Ru12FeMn3 (Im-3m, #229) | MACE-MPA-0 (machine-learned potential) (remark: without LO-TO splitting) | top zone-centre optical mode: 189 cm⁻¹
ordered In0.5Ga0.25Al0.25Sb (Amm2, #38), -0.5% biaxial strain in the (001) plane | DFT-r2SCAN (remark: without LO-TO splitting) | top zone-centre optical mode: 308 cm⁻¹
C18H14N2O2Se2 (P21/c) | SevenNet-0+D3(BJ) (machine-learned potential) (remark: without LO-TO splitting) | top zone-centre optical mode: 3174 cm⁻¹
V6GaPt (Pm-3) | MACE-MPA-0 (machine-learned potential) (remark: without LO-TO splitting) | top zone-centre optical mode: 191 cm⁻¹
AuBa2O2I (R-3m, #166) | DFT-PBEsol (remark: without LO-TO splitting) | top zone-centre optical mode: 585 cm⁻¹
ordered AlP0.125As0.375Sb0.5 (C2, #5) | DFT-PBEsol (remark: without LO-TO splitting) | top zone-centre optical mode: 391 cm⁻¹
Ni2CuSn (Fm-3m) | SevenNet-0 (machine-learned potential) (remark: without LO-TO splitting) | top zone-centre optical mode: 184 cm⁻¹
cubic perovskite ZrBaO3, -1% biaxial strain in the (110) plane | DFT-r2SCAN (remark: without LO-TO splitting) | top zone-centre optical mode: 526 cm⁻¹; vs expt.: unstrained ZrBaO3 (cubic perovskite, Pm-3m): highest zone-centre phonon = 516 cm⁻¹ (single crystal, infrared reflectivity with Kramers-Kronig analysis)
Zn2GeO4 (R-3, #148), -2% uniaxial strain along [0001] | DFT-r2SCAN (remark: without LO-TO splitting) | top zone-centre optical mode: 803 cm⁻¹; vs expt.: unstrained Zn2GeO4 (R-3): highest zone-centre phonon = 802 cm⁻¹ (micro-Raman)
Hf3GaN2 (Immm) | PET-OMAD-S (machine-learned potential) (remark: without LO-TO splitting) | top zone-centre optical mode: 518 cm⁻¹
In3Se2S2 (C2/m, #12) | MACE-MPA-0 (machine-learned potential) (remark: without LO-TO splitting) | top zone-centre optical mode: 232 cm⁻¹
Ni2MnCo7 (P3m1, #156) | MACE-MPA-0 (machine-learned potential) (remark: without LO-TO splitting) | top zone-centre optical mode: 268 cm⁻¹
GaCsCl3 (Pm-3m, #221) | DFT-PBEsol (remark: without LO-TO splitting) | top zone-centre optical mode: 179 cm⁻¹
La4RhCu3 (Pmm2) | DFT-r2SCAN (remark: without LO-TO splitting) | top zone-centre optical mode: 134 cm⁻¹
BaKSb (F-43m, #216) | PET-MAD-S 1.6+D3(BJ) (machine-learned potential) (remark: without LO-TO splitting) | top zone-centre optical mode: 126 cm⁻¹
ZnNi3O7 (R-3, #148) | PET-MAD-S 1.6 (machine-learned potential) (remark: without LO-TO splitting) | top zone-centre optical mode: 692 cm⁻¹
Na2CAs2 (I4/mmm, #139) | DFT-PBEsol (remark: without LO-TO splitting) | top zone-centre optical mode: 1039 cm⁻¹
C2N2O6S2 (C2/c, #15) | rVV10 (remark: without LO-TO splitting) | top zone-centre optical mode: 1622 cm⁻¹
CH3N3O2Se (P-1, #2), at 2 GPa | r2SCAN+D3(BJ) (remark: without LO-TO splitting) | top zone-centre optical mode: 3202 cm⁻¹
IrSr2 (C2/m, #12) | DFT-PBEsol (remark: without LO-TO splitting) | top zone-centre optical mode: 155 cm⁻¹
PtBaSi3 (I4mm, #107), -3% biaxial strain in the (001) plane | DFT-PBEsol (remark: without LO-TO splitting) | top zone-centre optical mode: 356 cm⁻¹
beta-InSe, +2% uniaxial strain along [0001] | rVV10 (remark: without LO-TO splitting) | top zone-centre optical mode: 212 cm⁻¹; vs expt.: unstrained InSe (P63/mmc): highest zone-centre phonon = 227 cm⁻¹ (micro-Raman at room temperature)
Ni4Ta3 (I4/mmm, #139) | MACE-MPA-0 (machine-learned potential) (remark: without LO-TO splitting) | top zone-centre optical mode: 187 cm⁻¹
MnTiF6 (Fm-3m) | DFT-PBEsol (remark: without LO-TO splitting) | top zone-centre optical mode: 620 cm⁻¹
C6H5ClN2 (P-1), at 6 GPa | PET-OMat-S+D3(BJ) (machine-learned potential) (remark: without LO-TO splitting) | top zone-centre optical mode: 3257 cm⁻¹
Cr2Co8In5Ga (I4/mmm) | SevenNet-0 (machine-learned potential) (remark: doubtful: it relaxed to a cell whose proportions differ from the given one's by over 8%; without LO-TO splitting) | top zone-centre optical mode: 244 cm⁻¹
C10H2CuF12O4 (P-1, #2), at 1 GPa | r2SCAN+D3(BJ) (remark: without LO-TO splitting) | top zone-centre optical mode: 3290 cm⁻¹
C3H3IN2O3 (P21/m, #11), at 4.5 GPa | r2SCAN+D3(BJ) (remark: without LO-TO splitting) | top zone-centre optical mode: 3240 cm⁻¹
α-Li3N, +2.4% biaxial strain in the (0001) plane, other dimensions held | DFT-PBEsol (remark: without LO-TO splitting) | top zone-centre optical mode: 690 cm⁻¹
C9H5N (P-1, #2) | rVV10 (remark: without LO-TO splitting) | top zone-centre optical mode: 3129 cm⁻¹
Pb4MgSe2Te3 (I4mm) | DFT-PBEsol (remark: without LO-TO splitting) | top zone-centre optical mode: 204 cm⁻¹
Pt2Ge3 (P-3m1) | vdW-DF3-opt1 (remark: without LO-TO splitting) | top zone-centre optical mode: 188 cm⁻¹